compound & space group & system & theory & remark & ω$_{max}$(Γ) [1/cm] & experiment \\
\hline
zinc-blende Si$_{0.5}$Ge$_{0.5}$ & - & +0.5% biaxial strain in the (001) plane & r²SCAN & without LO-TO splitting & 412 & Si0.5Ge0.5 (diamond-type random alloy, Fd-3m): highest zone-centre phonon = 490 cm⁻¹ (film, 300 K, Raman scattering) \\
gamma-TiCu & - & - & r²SCAN & without LO-TO splitting & 312 & - \\
omega-phase Nb & - & - & PET-MAD-S 1.6 (machine-learned potential) & without LO-TO splitting & 198 & - \\
In6N5P & Cm & - & GFN1-xTB (tight binding) & without LO-TO splitting & 431 & - \\